Calculated properties

In the lab, undoped Cu2ZnGeS4 (orthorhombic, Pmn21) shows a band gap of 2.0 eV. GAM predicts that Bi substituting for S (site 1 of 3) in wurtzite-stannite Cu2ZnGeS4 in Pmn21 (1 in 16) has a calculated largest energy gap near the Fermi level of 0.248 eV and a calculated E$_{LUMO}$ − E$_{HOMO}$ of 0.068 eV.
HSE06 gives neutral gallium on the indium site (Ga_In) in InGaAl2N4 in C2/m (cell size N_atoms = 32) a calculated largest energy gap near the Fermi level of 3.295 eV and a calculated E$_{LUMO}$ − E$_{HOMO}$ of 3.295 eV.
PBEsol gives the Ca$_{Ni}$ defect in gamma-Ni$_2$SiO$_4$ (substituted fraction x = 1/16) a calculated largest energy gap near the Fermi level of 0.756 eV and a calculated E$_{LUMO}$ − E$_{HOMO}$ of 0.756 eV.
HSE06 predicts that the Te$_{S}$ defect in Mg$_3$SSe$_2$ in No. 9 (substituted fraction x = 1/6) has a calculated largest energy gap near the Fermi level of 3.451 eV and a calculated E$_{LUMO}$ − E$_{HOMO}$ of 3.451 eV.
r2SCAN+D3(BJ) predicts that As substituting for N in Ba4N2FBr in R-3m (1 in 8) has a calculated largest energy gap near the Fermi level of 1.129 eV and a calculated E$_{LUMO}$ − E$_{HOMO}$ of 1.129 eV.
HSE06 predicts that the Zr$_{Tl}$[0] defect in TlCuZrSe$_3$ in No. 63 (36-atom host supercell) has a calculated largest energy gap near the Fermi level of 0.542 eV and a calculated E$_{LUMO}$ − E$_{HOMO}$ of 0.000 eV.
PBEsol predicts that the In$_{Zn}$ defect in Zn$_2$CdTe$_3$ in No. 36 (8.33% In substitution) has a calculated largest energy gap near the Fermi level of 0.857 eV and a calculated E$_{LUMO}$ − E$_{HOMO}$ of 0.000 eV.
B3LYP gives the Sb$_{Bi}$ defect in CsRb$_2$BiF$_6$ in No. 146 (substituted fraction x = 1/4) a calculated largest energy gap near the Fermi level of 5.874 eV and a calculated E$_{LUMO}$ − E$_{HOMO}$ of 5.874 eV.
When undoped AgAlO2 (Pna21) is measured, the band gap is 2.83 eV. HSE12s predicts that the In$_{Ag}$ defect in 2H-AgAlO$_2$ (12.5% In substitution) has a calculated largest energy gap near the Fermi level of 0.694 eV and a calculated E$_{LUMO}$ − E$_{HOMO}$ of 0.396 eV.
PBEsol gives the La$_{Au}$[0] defect in LaAuOS in No. 67 (32-atom host supercell) (remark: doubtful) a calculated largest energy gap near the Fermi level of 0.407 eV.
M05-2X predicts that a neutral Te vacancy (site 2 of 3) in Mg2Cd3HgTe6 in P-4m2 (24-atom cell) has a calculated largest energy gap near the Fermi level of 3.425 eV and a calculated E$_{LUMO}$ − E$_{HOMO}$ of 3.425 eV.
In experiments on undoped TaNO (P21/c), the band gap is 2.5 eV (approximate value). HSE06 predicts that La substituting for Ta in β-TaNO in P21/c (1 in 8) has a calculated largest energy gap near the Fermi level of 2.959 eV and a calculated E$_{LUMO}$ − E$_{HOMO}$ of 2.959 eV.
CAM-B3LYP predicts that CaPd$_3$S$_4$ in No. 223 (remark: doubtful) has a calculated largest energy gap near the Fermi level of 2.156 eV and a calculated E$_{LUMO}$ − E$_{HOMO}$ of 2.156 eV.
r2SCAN+D3(BJ)-ATM predicts that Zn substituting for Al (site 2 of 2) in In3GaAl2As6 in Pm (1 in 4) has a calculated largest energy gap near the Fermi level of 0.818 eV and a calculated E$_{LUMO}$ − E$_{HOMO}$ of 0.000 eV.
r2SCAN0 gives the Au$_{Mg}$ defect in MgTiF$_6$ in No. 225 (substituted fraction x = 1/8) (remark: doubtful) a calculated largest energy gap near the Fermi level of 4.306 eV.
HSE06 predicts that the Cr$_{Mn}$ defect in KMnCl$_3$ in No. 2 (substituted fraction x = 1/6) has a calculated largest energy gap near the Fermi level of 3.928 eV, a calculated E$_{LUMO}$ − E$_{HOMO}$ of 3.928 eV, a total magnetic moment per cell of 1 μ_B and a largest on-site spin moment of 4.467 μ_B.
HSE06 predicts that the I$_{Br}$ defect (site 1 of 2) in CsYIn$_2$Br$_6$ in No. 146 (substituted fraction x = 1/18) has a calculated largest energy gap near the Fermi level of 3.477 eV and a calculated E$_{LUMO}$ − E$_{HOMO}$ of 3.477 eV.
In the lab, GeO2 (rutile, P42/mnm) shows a band gap of 4.68 eV. DD-RSH-CAM predicts that alpha-PbO2-type GeO$_2$ has a calculated largest energy gap near the Fermi level of 5.635 eV and a calculated E$_{LUMO}$ − E$_{HOMO}$ of 5.635 eV.
vdW-DF-cx gives C substituting for N (site 7 of 7) in Ga4Al3N7 in R3m (4.76% C) (remark: doubtful) a calculated largest energy gap near the Fermi level of 2.122 eV.
TPSSh predicts that Sr2GeTe4 in Ama2 has a calculated largest energy gap near the Fermi level of 1.272 eV and a calculated E$_{LUMO}$ − E$_{HOMO}$ of 1.272 eV.
HSE06 predicts that a vanadium-for-tantalum substitution in Ba$_2$HoTaO$_6$ in No. 225 (substituted fraction x = 1/4) (remark: doubtful) has a calculated largest energy gap near the Fermi level of 3.192 eV and a calculated E$_{LUMO}$ − E$_{HOMO}$ of 3.192 eV.
HSE06 predicts that Sn substituting for Ni in Ba3NiO4 in R-3c (1 in 4) has a calculated largest energy gap near the Fermi level of 3.094 eV, a calculated E$_{LUMO}$ − E$_{HOMO}$ of 3.094 eV, a total magnetic moment per cell of 6 μ_B and a largest on-site spin moment of 1.526 μ_B.
Experiment gives Sc2O3 (Ia-3) a band gap of 5.7 eV. GW (G₀W₀@r2SCAN) predicts that cubic Sc$_2$O$_3$ has a calculated largest energy gap near the Fermi level of 6.239 eV and a calculated E$_{LUMO}$ − E$_{HOMO}$ of 6.239 eV.
In experiments on Ga0.75Al0.25N (alloy, P63mc), the band gap is 3.95 eV (film, 106 nm, 300 K, spectroscopic ellipsometry). DD-RSH-CAM predicts that the O$_{i}$[0] defect in ordered Ga$_{0.75}$Al$_{0.25}$N in No. 42 (32-atom host supercell) has a calculated largest energy gap near the Fermi level of 3.991 eV and a calculated E$_{LUMO}$ − E$_{HOMO}$ of 3.991 eV.